{"compound": "Tm2Hf2O7", "space_group": "Ama2", "method": "r²SCAN", "remark": "without LO-TO splitting", "highest Γ-point phonon frequency [cm⁻¹]": 828}
{"compound": "cubic La2O3", "space_group": "Ia-3", "method": "HSE", "remark": "without LO-TO splitting", "highest Γ-point phonon frequency [cm⁻¹]": 520, "measured": "La2O3 (P-3m1): highest zone-centre phonon = 408 cm⁻¹ (single crystal, Raman spectroscopy)"}
{"compound": "monoclinic Ca2LuTaO6", "space_group": "Pc", "method": "r²SCAN", "remark": "without LO-TO splitting", "highest Γ-point phonon frequency [cm⁻¹]": 753}
{"compound": "raspite-type PbWO4", "method": "r²SCAN", "remark": "without LO-TO splitting", "highest Γ-point phonon frequency [cm⁻¹]": 889, "measured": "highest zone-centre phonon = 870 cm⁻¹ (Raman spectroscopy)"}
{"compound": "rhombohedral Sr3V2O8", "space_group": "R-3m", "method": "r²SCAN", "remark": "without LO-TO splitting", "highest Γ-point phonon frequency [cm⁻¹]": 899}
{"compound": "triclinic Tl2WO4", "space_group": "P-1", "method": "r2SCAN+U", "remark": "without LO-TO splitting", "highest Γ-point phonon frequency [cm⁻¹]": 825}
{"compound": "Rb2Si4O9", "space_group": "P63/m", "method": "r²SCAN", "remark": "without LO-TO splitting", "highest Γ-point phonon frequency [cm⁻¹]": 1207}
{"compound": "hexagonal YAlO3", "space_group": "P63cm", "method": "r²SCAN", "remark": "without LO-TO splitting", "highest Γ-point phonon frequency [cm⁻¹]": 859}